DFT results

| Formula | Space group | Case | Functional | Remark | Result | experiment |
|---|---|---|---|---|---|---|
| Co₃Cu | No. 123 | - | MACE-MPA-0 (machine-learned potential) | - | modulus of rigidity (Hill average) 85.93 GPa; isotropic Young's modulus in the Voigt–Reuss–Hill (VRH) scheme 222.0 GPa; elastic tensor component C11 308.9 GPa; elastic tensor component C12 77.32 GPa; elastic tensor component C13 143.1 GPa; elastic tensor component C33 257.3 GPa | - |
| Co₃FeLa₄Si₄ | No. 121 | - | DFT-PBEsol | - | formation energy per atom -0.7 eV per atom | - |
| TiNbSi₄ | No. 22 | at 2.5 GPa | PET-OMat-S (machine-learned potential) | - | average volume per atom 14 Å³/atom | - |
| Al₃GaSc₂N₆ | No. 8 | - | MACE-MPA-0+D3(BJ) (machine-learned potential) | - | average volume per atom 12 Å³/atom | - |
| Sr2ZrRuO6 | I4/m | - | AM05 | - | density of states within about 0.2 eV of the Fermi energy 0.281 states/eV per atom; spin polarization near the Fermi level -78.82 %; maximum site-projected spin moment 1.294 Bohr magnetons | - |
| ScTaO4 | Pnc2 | - | r²SCAN+rVV10 | - | polycrystalline transverse sound velocity 3.376 km/s; Debye temperature Θ_D from the average sound velocity 497.7 K | - |
| SnCd₂GeAs₄ | No. 39 | - | DFT-r2SCAN | - | density 5.488 g/cm^3; average nearest-neighbour interatomic distance 2.521 Å; lattice parameter along the a axis 8.534 Å; unit-cell parameter b 8.511 Å; lattice constant c 11.93 Å | - |
| In₃As₂Sb | No. 119 | - | AM05 | - | formation energy per atom -0.2 eV per atom | - |
| face-centered cubic Rh | - | at 15 GPa | DFT-r2SCAN | - | average volume per atom 13 Å³/atom | Rh (Fm-3m) at ambient pressure: volume 13.75 Å³/atom (diffraction) |
| Zn₂MgS₃ | No. 156 | - | TASK | - | electron effective mass m* 0.26 mₑ | - |
| Cd₂CaBaO₄ | No. 123 | - | DFT-PBEsol | - | formation energy per atom -1.7 eV per atom | - |
| Ag3Cu3Sn2 | Pm | - | revPBE | - | average volume per atom 18 Å³/atom | - |
| wurtzite CdSe | P63mc | +3% uniaxial strain along [11-20], other dimensions held | Stillinger-Weber (force field) | - | strain energy 7.248 meV atom⁻¹; uniaxial tensile stress (negative in compression) 2.741 GPa | - |
| V₂FeAuO₇ | No. 5 | +1% biaxial strain in the (001) plane | DFT-PBE | - | maximum site-projected spin moment 3.924 Bohr magnetons; strain energy 0.662 meV atom⁻¹; mean in-plane stress σ_∥ (positive = tensile) 1.026 GPa | - |
| rutile (TiO₂) | - | +1.5% biaxial strain in the (001) plane, other dimensions held | HSEsol | - | calculated smallest direct gap 3.340 eV | unstrained TiO2 (rutile, P42/mnm): smallest direct gap 3.2 eV |
| CsW2O6 | Fd-3m | +3% biaxial strain in the (001) plane | DFT-PBEsol | doubtful: the average over energy may be far from the value at the Fermi level itself, and can even change the other way | density of states within about 0.4 eV of the Fermi energy 0.504 states/eV per atom | - |
| AlGaInN₃ | No. 8 | - | PET-OMAD-S+D3(BJ) (machine-learned potential) | - | lowest zone-centre optic mode frequency (negative when imaginary) 128.6 1/cm | - |
| SnRe₆GeC₂ | No. 123 | - | DFT-PBEsol | - | lattice parameter along the a axis 4.089 Å; lattice constant c 8.183 Å; density 16.17 g/cm^3; average nearest-neighbour interatomic distance 2.209 Å | - |
| cubic HfO₂ | - | - | DFT-PBEsol | doubtful: it includes the strain energy of another functional's geometry | formation energy per atom -3.7 eV per atom | HfO2 (phase not stated): formation enthalpy -273.6 kcal/mol, or -3.955 eV/atom (298.15 K, combustion calorimetry) |
| 6H-ZnS | - | -4.5% uniaxial strain along [0001], other dimensions held | DFT (LDA) | - | calculated VBM–CBM gap 2.2 eV | unstrained ZnS (6H, P63mc): band gap 3.84 eV |
| VNb | No. 65 | -1.2% biaxial strain in the (010) plane | LAK | - | calculated VBM–CBM gap 0.0 eV | - |
| InGa2N3 | Imm2 | - | GW (G0W0 from PBE) | - | calculated VBM–CBM gap 1.2 eV | - |
| Ag₂H₂OSe | No. 6 | +3% shear strain between [010] and [100] | HSE06+D3(BJ) | doubtful: the step to a band edge, which was taken from another method's bands, may not hold here | calculated VBM–CBM gap 0.6 eV | - |
| Sr₅Sb₃O₁₂ | No. 2 | +0.8% uniaxial strain along [010] | DFT-PBE | - | longest Sr–neighbour distance in the first coordination sphere 3.099 Å; ⟨ε_⊥⟩ -0.240 % | - |